KAlWO5 (#15) | r2SCAN | Bader volume averaged over K sites 17.0 Å³ | Bader volume averaged over Al sites 3.7 Å³ | Bader volume averaged over W sites 8.6 Å³ | Bader volume averaged over O sites 15.3 Å³
Sr3Ag4Ga2 (C2/m) | r2SCAN | density of states at the Fermi level 0.56 per eV per atom
Rb2NaAl3F12 (R-3m) | r2SCAN | cell volume per atom 14 Å³ per atom [measured: Rb2NaAl3F12 (P21/m): volume = 13.57 Å³/atom (diffraction)]
MgCu5Zn2 (#71) | r2SCAN | cell volume per atom 13 Å³ per atom
K3Ca(AsO4)2 (#12) | r2SCAN | magnetization 0.052 T
GaV4S8 (F-43m) | r2SCAN | interband ε2 at 0.5 eV 5.7 | interband ε2 at 0.75 eV 2.6 | interband ε2 at 1 eV 3.1 | interband ε2 at 1.25 eV 8.3 | interband ε2 at 1.5 eV 3.5 | interband ε2 at 2 eV 8.0
Pd4CuSb (#12) | r2SCAN | reflectance at 450 nm 54 % | reflectance at 550 nm 58 % | reflectance at 633 nm 62 % | reflectance at 650 nm 63 %
SrPb2I6 (#12) | r2SCAN+rVV10 shifted to the HSE06 gap | refractive index at 589 nm at 37° to the c axis 2.36 | refractive index n at 46° from [100] (λ = 589 nm) 2.40 | n (E ∥ b, λ = 589 nm) 2.42
HfFe4Zn (#216) | r2SCAN | small-sphere absorption in water over the 400–700 nm range 16 μm²/μm³ | small-sphere absorption in water over the 700–1350 nm range 4.4 μm²/μm³
Fr2KGaCl6 (#225) | HSE06 | calculated smallest valence-to-conduction band separation at the same k-point 4.89 eV | calculated energy gap including spin-orbit interaction 4.86 eV | calculated SOC-corrected minimum direct gap 4.86 eV
C6H2N2S2 (#2) | r2SCAN+rVV10 | hole effective mass mh* at 9° to the [1−11] axis 1.7 m0 | hole effective mass mh* at 17° to the [111] axis 4.2 m0 | hole effective mass mh* at 16° to the [10−1] axis 19 m0
K2TlTiBr6 (P-1) | r2SCAN+U+rVV10 | formation enthalpy -1.5 eV/atom
K4Sm3NpS8 (R-3m) | r2SCAN+rVV10 | formation enthalpy -2.1 eV/atom
Cs2MnTiSe4 (#70) | r2SCAN+rVV10 | Cs 5p orbital occupancy per atom 6.0 | normalized first moment of the occupied Cs 5p projected density of states about the VBM -8.35 eV | Mn 3d orbital occupancy per atom 5.3 | normalized first moment of the occupied Mn 3d projected density of states about the VBM -2.79 eV | Ti 3d orbital occupancy per atom 2.7 | normalized first moment of the occupied Ti 3d projected density of states about the VBM -2.18 eV
Ba2Cu2US5 (#12) | r2SCAN | electron band mass 6.20 m0
SbAsTe3 (#62) | r2SCAN+rVV10 | Bader volume averaged over Sb sites 29.0 Å³ | Bader volume averaged over As sites 20.1 Å³ | Bader volume averaged over Te sites 36.4 Å³